SrAl2B2O7 in R32
functional: r2SCAN meta-GGA
atomic volume: 14 Å³/atom
measured: volume 13.84 Å³/atom (diffraction)

ZrWGa6 in C2/m, -2% (010) biaxial strain
functional: MACE-MPA-0 (machine-learned potential)
atomic volume: 16 Å³/atom

MnSbS3 in C2/m
functional: DFT-LDA
atomic volume: 20 Å³/atom

Sn2SSe3 in P3m1
functional: MACE-MPA-0+D3(BJ) (machine-learned potential)
atomic volume: 25 Å³/atom

Sc2CaS4 in Fd-3m
functional: GGA-PBE
atomic volume: 24 Å³/atom
measured: Sc2CaS4 (Pnma): volume 20.63 Å³/atom (diffraction)

CoNiSi2 in Pmc21
functional: GGA-PBEsol
atomic volume: 12 Å³/atom

AuCuSn2 in P3m1, -2.4% (0001) biaxial strain
functional: optB88-vdW
atomic volume: 21 Å³/atom

ScYAl2O6 in P-3m1
functional: SevenNet-l3i5 (machine-learned potential)
atomic volume: 11 Å³/atom

fluorite-type SnO2 in Fm-3m
functional: revPBE
atomic volume: 11 Å³/atom
measured: SnO2 (P42/mnm): volume 11.91 Å³/atom (diffraction)

Cd2Zn2S3Se in P3m1
functional: GGA-PBEsol
atomic volume: 23 Å³/atom

Pd5IrGeSi2 in Amm2
functional: BLYP
atomic volume: 16 Å³/atom

beta-tin Si in I41/amd
functional: PET-OMat-S (machine-learned potential)
atomic volume: 15 Å³/atom
measured: Si (Fd-3m): volume 20.02 Å³/atom (298 K, diffraction)

Ag3CuAl8 in C222, -0.8% (001) biaxial strain
functional: EAM (force field)
atomic volume: 18 Å³/atom

ZrSiO4 in P2/c, at 3 GPa
functional: GGA-PBE
atomic volume: 11 Å³/atom
measured: ZrSiO4 (I41/amd) at ambient pressure: volume 10.90 Å³/atom (diffraction)

HfTi8 in Amm2, -1% (001) biaxial strain
functional: GGA-PBEsol
atomic volume: 17 Å³/atom

Ba2TiNbO6 in P4/mmm
functional: DFT-LDA
atomic volume: 13 Å³/atom

RbNaHI in P4mm, [001] axis strained uniaxially by -1%
functional: SevenNet-0 (machine-learned potential)
atomic volume: 35 Å³/atom

α-alane, at 3 GPa
functional: PET-MAD-S 1.6+D3(BJ) (machine-learned potential)
atomic volume: 8 Å³/atom
measured: AlH3 (Pnnm) at ambient pressure: volume 9.52 Å³/atom (293 K, diffraction)

Co4GeSi3 in R3, -1.2% (10-10) biaxial strain
functional: GFN1-xTB (tight binding)
atomic volume: 11 Å³/atom

Mo2RhNiAl4 in R-3m, at 12 GPa
functional: MACE-MPA-0 (machine-learned potential)
atomic volume: 13 Å³/atom

lithium arsenate in I4/mmm
functional: SevenNet-0 (machine-learned potential)
atomic volume: 9 Å³/atom

Ni3Sn2Sb2 in C2/m, -1% (100) biaxial strain
functional: PET-OMAD-S (machine-learned potential)
atomic volume: 18 Å³/atom

InGaZnO4 in R3m, -4.5% uniaxial strain along [0001]
functional: MACE-MPA-0 (machine-learned potential)
atomic volume: 12 Å³/atom

SnSeS in P1
functional: PBE+D3(BJ)
atomic volume: 24 Å³/atom

lithium thiogallate in R3m
functional: PET-OMat-S (machine-learned potential)
atomic volume: 21 Å³/atom
measured: LiGaS2 (Pna21): volume 19.90 Å³/atom (diffraction)

HfNb3O8 in Pmmm, -0.8% (001) biaxial strain
functional: GGA-PBE
atomic volume: 12 Å³/atom

AlB2-type magnesium diboride
functional: GGA-PBE
atomic volume: 10 Å³/atom
measured: volume 9.68 Å³/atom (diffraction)

CdZnW2O8 in P2
functional: PET-OMat-S (machine-learned potential)
atomic volume: 12 Å³/atom

SnPb4Se5 in I-4m2
functional: GGA-PBEsol
atomic volume: 31 Å³/atom

Sn3S2Se4 in P3m1
functional: PBE+D3(BJ)
atomic volume: 24 Å³/atom

GeSiC2 in P-6m2, at 2 GPa
functional: GFN1-xTB (tight binding)
remark: doubtful: it relaxed to a cell whose proportions differ from the given one's by over 8%
atomic volume: 16 Å³/atom

Y3PbC in Pm-3m
functional: r2SCAN meta-GGA
atomic volume: 24 Å³/atom